According to r2SCAN+D3(BJ), Zr5SSe9 (P3m1) has a formation energy from the elements of -1.61 eV atom⁻¹.
According to DFT-r2SCAN, AuMgSb (P6_3mc) has a formation energy from the elements of -0.38 eV atom⁻¹.
At the DFT-HSE06 level, ClH3Pb2 (P-3m1) (remark: doubtful: it includes the strain energy of another functional's geometry) shows a formation energy from the elements of 0.08 eV atom⁻¹.
At the r2SCAN+SOC level, Zr6GaP2 (P-62m) shows a formation energy from the elements of -0.96 eV atom⁻¹.
According to DFT-PBEsol, NiAl2Cu5 (Pmmm) has a formation energy from the elements of -0.16 eV atom⁻¹.
Measurements on Ni2Ge (Pnma) find a formation enthalpy of -26.3 kcal/mol (298 K). At the DFT-PBEsol level, dinickel germanide (Pnma) shows a formation energy from the elements of -0.37 eV atom⁻¹.
At the DFT-PBEsol level, CoMn2Ni3 (P3m1) shows a formation energy from the elements of 0.01 eV atom⁻¹.
At the PET-OMat-S (machine-learned potential) level, ordered Sc0.4In0.4Ga0.2N (R3m) shows a formation energy from the elements of -0.65 eV atom⁻¹.
At the DFT (LDA) level, Ca5Sc3 (Cmmm) (remark: doubtful: it includes the strain energy of another functional's geometry) shows a formation energy from the elements of 0.26 eV atom⁻¹.
At the DFT-r2SCAN level, CoNa2O4Sc (P2/m) shows a formation energy from the elements of -2.32 eV atom⁻¹.
According to OFR2, Al7CdSr2 (P-4m2) has a formation energy from the elements of -0.27 eV atom⁻¹.
At the DFT-PBEsol level, Se7Y2Zr2 (C2/m) shows a formation energy from the elements of -1.39 eV atom⁻¹.
According to BEEF-vdW, Al2CdMg2S6 (C2/m) has a formation energy from the elements of -1.12 eV atom⁻¹.
According to SevenNet-l3i5 (machine-learned potential), Cu2GeSrTe4 (I-42m) has a formation energy from the elements of -0.43 eV atom⁻¹.
According to DFT (LDA), CaCoSn (P4/nmm) (remark: doubtful) has a formation energy from the elements of -0.40 eV atom⁻¹.
According to DFT (LDA), Au2CoIn (Pmmm) has a formation energy from the elements of 0.03 eV atom⁻¹.
At the DFT-PBEsol level, BiF6Ir (R-3) shows a formation energy from the elements of -1.81 eV atom⁻¹.
At the DFT-HSE06 level, ordered Sc0.125Al0.75Ga0.125N (P3m1) shows a formation energy from the elements of -1.43 eV atom⁻¹.
According to DFT-r2SCAN, AlCCoFe2 (P4/mmm) (remark: doubtful) has a formation energy from the elements of -0.05 eV atom⁻¹.
According to PBEsol+D3, AgLi5Se4 (C2/m) has a formation energy from the elements of -0.81 eV atom⁻¹.
According to r2SCAN+D3(BJ), C4H6N2Te3 (P21/c) has a formation energy from the elements of 0.21 eV atom⁻¹.
At the PET-MAD-S 1.6 (machine-learned potential) level, CdCuGaIr (I-4m2) shows a formation energy from the elements of -0.08 eV atom⁻¹.
At the DFT-PBEsol level, NaScSe2 (P3m1) shows a formation energy from the elements of -1.50 eV atom⁻¹.
When Mg2C3 (Pnnm) is measured, the formation enthalpy is 79.5 kJ/mol (quoted from the NIST-JANAF tables). At the DFT-HSE06 level, Mg2C3 (Pnnm) shows a formation energy from the elements of 0.13 eV atom⁻¹.